Simulation summary

DFT-PBEsol gives NiRuMo₂Si₂ [No. 115] a density of states within about 0.4 eV of the Fermi energy of 0.881 states/eV per atom and an energy relative to the ordered R3m structure of -15.83 meV per atom. r²SCAN+SOC gives MgZnLa2In2 [Cmcm] a density of states within about 0.4 eV of the Fermi energy of 0.852 states/eV per atom and an energy relative to the ordered Immm structure of 12.02 meV per atom. As measured, unstrained TiO2 (anatase, I41/amd) has a smallest direct gap of 3.5 eV and a hole mass of 0.8 m_e. DFT-HSE06 predicts that ramsdellite TiO₂ (under uniaxial strain of +3% in the [010] direction) has a calculated lowest direct bandgap of 4.151 eV, a hole effective mass m_h* harmonically averaged over directions of 1.509 mₑ, an E_strained − E_unstrained of 10.79 meV per atom and a tension-positive uniaxial stress of 9.933 GPa. DFT-PBEsol predicts that ZnMgO₂ [No. 8] (biaxially strained by -1.6% in the (001) plane) has a volume of 11.7 Å^3/atom. DFT-r2SCAN gives NbMo₃CN₃ [No. 38] a density of states within about 0.2 eV of the Fermi energy of 0.348 states/eV per atom. DFT-r2SCAN gives MgV2Se4 [Fd-3m] a magnetic moment per atom of 0.57 μB per atom. DFT-HSE06 gives Ca2AlBiO6 [I4/m] a volume of 11.7 Å^3/atom. DFT-r2SCAN gives Zn₃Pb₂S₂Se₃ [No. 44] (remark: without LO-TO splitting) a highest-frequency Γ mode without LO–TO splitting of 291 cm-1. DFT-r2SCAN gives AgCu₂Sn₃S₈ [No. 166] a calculated density of 4.668 g/cm^3, a ⟨d_NN⟩ of 2.375 angstrom, a lattice constant a of 7.390 angstrom, a c lattice constant of 19.12 angstrom and a Sn-site bond length averaged over the 6 nearest neighbours of 2.580 angstrom. DFT-HSE06 gives Ga₄PBi₃ [No. 215] (remark: doubtful: it includes the strain energy of another functional's geometry) a formation enthalpy of -0.08 eV/atom. B1WC predicts that C₁₀H₈BrN₃O₂ [No. 11] has a calculated bandgap energy of 3.44 eV. DFT-r2SCAN gives Cd₅TiSc₄ [No. 123] (+1% equibiaxial strain in (110), other strain components zero) a calculated bandgap energy of 0.00 eV. Measurements on unstrained GaAgSe2 (chalcopyrite, I-42d) find a refractive index of 2.57. DFT-HSE06 predicts that chalcopyrite GaAgSe₂ [No. 122] ([001]–[110] shear strain: +3.38%) has an onset of the high-absorption region (α ≥ 10/μm) of 2.956 eV, a reflectance R at λ = 589 nm of 22.41 %, a refractive index n (λ = 589 nm) of 2.779, a refractive index n (λ = 193 nm) of 2.280 and an optical constant k at λ = 193 nm of 1.490. rigid-ion Morse (force field) gives Ba3SrMg2Si4O14 [Cm] (+2% uniaxial strain along [010]) an E_strained − E_unstrained of 1.900 meV per atom and a tension-positive uniaxial stress of 1.981 GPa. DFT (LDA) predicts that LiMgSrSi₂ [No. 131] (keeping the SrMgZnSi₂ lattice) has a density of states within about 0.2 eV of the Fermi energy of 0.252 states/eV per atom. rVV10 predicts that SiSe [C2/m] has a volume of 26.4 Å^3/atom. r²SCAN+rVV10 gives NiOBr [No. 59] a volume of 16.0 Å^3/atom. DFT (LDA) gives CoPd₃ [No. 194] (biaxially strained by -0.75% in the (0001) plane) a calculated bandgap energy of 0.00 eV. PET-OMat-S+D3(BJ) (machine-learned potential) gives Zn₂HgMg₂Se₅ [No. 119] (remark: without LO-TO splitting) a highest-frequency Γ mode without LO–TO splitting of 334 cm-1. SevenNet-l3i5 (machine-learned potential) gives Ta₂Na₂Se₃S [No. 156] (biaxially strained by +2% in the (0001) plane) an E_strained − E_unstrained of 8.348 meV per atom and an avg. in-plane stress (+ = tension) of 3.254 GPa. In experiments on TlBr (Pm-3m), the volume is 31.52 Å³/atom (diffraction). DFT (LDA) predicts that cubic TlBr [No. 221] has a volume of 28.2 Å^3/atom. rVV10 predicts that VBr₃ [No. 12] (ferromagnetic order) has a volume of 27.1 Å^3/atom. DFT (LDA) gives RuBaPF [No. 129] (under uniaxial strain of -1% in the [100] direction) a density of states within about 0.2 eV of the Fermi energy of 0.290 states/eV per atom. DFT-PBEsol predicts that SnTa₈ [No. 139] (remark: without LO-TO splitting) has a highest-frequency Γ mode without LO–TO splitting of 178 cm-1. DFT-r2SCAN predicts that InZn₆SrBa [No. 164] (ordered, space group P3̄m1, 100% unlike pairs) has a formation enthalpy of -0.22 eV/atom. HISS predicts that AgSnZnMnSe4 [C2] (spins parallel) has a calculated bandgap energy of 0.00 eV. WC predicts that MgHf2C [R3m] has a volume of 17.9 Å^3/atom. RPA@r²SCAN predicts that SnGa₂MgN₄ [No. 25] has a formation enthalpy of -0.48 eV/atom. DFT-r2SCAN gives YPtSiGe [Amm2] a formation enthalpy of -0.95 eV/atom. DFT-r2SCAN predicts that CuRhMg₅ [No. 123] (keeping the Mg₅RhAg lattice) has a C33 of 65.94 GPa, a C44 of 32.84 GPa, a VRH Poisson's ratio of 0.289, a speed of sound (longitudinal, polycrystalline) of 4.940 km/s, an aggregate shear-wave velocity V_S of 2.693 km/s and a Debye temperature from elastic wave velocities of 331.4 K. rev-vdW-DF2 predicts that BiBr₃ [No. 14] (under uniaxial strain of +0.5% in the [010] direction) has a maximum first-shell Bi–neighbour separation r_max of 2.898 angstrom and a mean transverse strain ε_trans of -0.138 %. Experimentally, C20H17ClN2O4 (P1) at ambient pressure has a volume of 10.29 Å³/atom (296 K, diffraction). PET-OMat-S+D3(BJ) (machine-learned potential) gives C₂₀H₁₇ClN₂O₄ [No. 1] (pressurized to 4.5 GPa) a volume of 8.2 Å^3/atom.